Calculated properties

According to r²SCAN, CsPtHg3(110) surface (space group Pm-3m, no. 221) has a surface energy of 0.48 J/m2.

At the a model fitted to full electron-phonon transport (PBEsol, on bands fitted to HSE06's, with spin-orbit coupling) level, ordered Mg0.25Cd0.25Zn0.5Te (space group I-42m, no. 121) (carriers: electrons) shows a maximum n-type power factor (direction-averaged, from a model fitted to full matrix elements) of 7.3 μW/(cm K²).

According to phonons alone in r2SCAN, at 300 K, LaEr2Si4 (space group Immm) has an electronic mean free path ℓ at room temperature from r²SCAN, with any spin–orbit coupling correction included of 9.5 nm and a resistivity due to electron-phonon scattering at room temperature of 31.33 micro-ohm cm.

According to phonons at Γ and the response to a field (r2SCAN), ordered Hg0.5Cd0.5S (space group Pna21, no. 33) has a static relative permittivity supplied to AMSET of 13.8 and an effective POP energy of 26 meV.

According to r²SCAN, CsIrP (space group P4/nmm, no. 129) has a ΔH_f of -0.64 eV atom⁻¹.

At the Boltzmann equation in r2SCAN+U level, MgNi4O8 (space group R-3m) (remark: without scattering by spins) shows a r2SCAN+U Boltzmann-transport phonon thermal conductivity anisotropy factor (highest/lowest direction) at room temperature of 4.59, a smallest principal value of the r2SCAN+U lattice thermal conductivity tensor at room temperature of 9.70 W/mK and a κ_l,avg (300 K, phonon BTE, r2SCAN+U) of 32.86 W/mK.

At the r²SCAN level, ScAl3N4 (space group Amm2) shows a calculated density of 3.31 g/cm3, a ΔE vs. competing phases of 201 meV/atom and a cohesive energy per atom of 5.81 eV atom⁻¹.

At the r²SCAN level, vasilite (Pd16S7) shows a r2SCAN electron-phonon resistivity at room temperature in the lowest-resistivity direction, including any SOC correction of 187.29 micro-ohm cm.

According to r2SCAN+rVV10, ZrHSe (space group Cm, no. 8) has a transport spin polarization (negative if minority spins dominate) of 0.00 %, a root-mean-square Fermi speed ⟨v_F²⟩^(1/2) of 2.43 10⁵ m/s, a lowest Drude plasma frequency in any crystal direction of 0.51 eV, a ρλ figure of merit of 192.6 10⁻¹⁶ Ω m², a ρλ figure of merit along the optimum axis of 118.6 10⁻¹⁶ Ω m² and a resistivity times electron mean free path along the axis where the product is largest of 525.9 10⁻¹⁶ Ω m².

According to HSE06, CdBeS2 (space group Pna21) has a computed direct band gap of 3.64 eV and a computed E_g (with SOC) of 3.62 eV.

At the r²SCAN level, AgCd2AlS4 (space group I-42m, no. 121) shows a ΔH_f of -0.86 eV atom⁻¹.

At the r2SCAN+U level, Li5Bi2Fe3O10 (space group P1) shows a shear modulus of elasticity of 34 GPa and a Young's modulus of elasticity of 88 GPa.

According to r2SCAN+rVV10, ordered Mg0.4Zn0.6Se0.2S0.8(118) surface (space group I-4m2, no. 119) has a surface energy of 0.74 J/m2.

At the r²SCAN level, Tb7MnI12 (space group R-3) shows a ΔH_f of -1.36 eV atom⁻¹.

According to r²SCAN, Li4SrAl (space group P6/mmm) has a mean atomic volume of 23.9 Å³/atom.

According to r²SCAN, Y3CoO6 (space group R-3, no. 148) has a mean atomic volume of 13.0 Å³/atom.

At the MPB, on r2SCAN with the gap of HSE06 level, Ba4Zr3O10 (space group I4/mmm) shows a minimum center-to-center spacing of two waveguides at a wavelength of 633 nm of 1087 nm.

According to r²SCAN, Sc3Pt4In (space group Pmma, no. 51) has a mean atomic volume of 17.7 Å³/atom.

According to Boltzmann equation in the hybrid HSE06, NiSi3P4 (space group I-42m) (temperature: 300) has a direction-averaged lattice thermal conductivity κ_lat at room temperature from the HSE06 phonon BTE of 47.19 W/mK, a κ_L along the lowest-κ direction at room temperature (HSE06, BTE) of 43.03 W/mK, a HSE06 Boltzmann-transport lattice thermal conductivity anisotropy (highest/lowest direction) at room temperature of 1.15, a phonon ⟨Γ/ω⟩ at room temperature (HSE06, BTE) of 0.40 % and a wave-like tunneling fraction of κ_L at room temperature from the Boltzmann transport equation with HSE06 of 0.24 %. As measured, NiSi3P4 (I-42m) has a thermal conductivity of 10 W/(m K) (polycrystal, 300 K, PPMS thermal transport option).

At the r2SCAN+D4 level, Bi4SeS2 (space group R-3m, no. 166) shows a ΔH_f of -0.28 eV atom⁻¹.

According to DD-r2SCANH with spin-orbit coupling, K6CdTe4 (space group P63mc, no. 186) has a computed band gap of 3.04 eV. Measurements on K6CdTe4 (P63mc) find a band gap of 2.51 eV (powder, optical).

According to r²SCAN, La2SnO5(210) surface (space group Pnma, no. 62) has a VBM depth below vacuum of 6.02 eV.

At the r²SCAN level, Hf2HgN (space group P63/mmc, no. 194) shows a r2SCAN plasma frequency of 4.40 eV, a r2SCAN square-wire resistivity ρ (w = 8 nm, T = 300 K) of 28.7 micro-ohm cm, an electrical resistivity due to phonon scattering at 77 K, calculated with Ziman's formula and the r2SCAN functional of 3.20 micro-ohm cm, a r2SCAN Drude scattering time τ at room temperature of 12.9 fs, a temperature coefficient of the phonon-limited resistivity at room temperature in r2SCAN of 0.382 % per K and a ρ_max/ρ_min over crystal directions in r2SCAN of 2.46.

According to r2SCAN with the coupling to phonons, V3WAl2C2 (space group P3m1, no. 156) has a r2SCAN Sommerfeld coefficient of 13.07 mJ/(mol K²).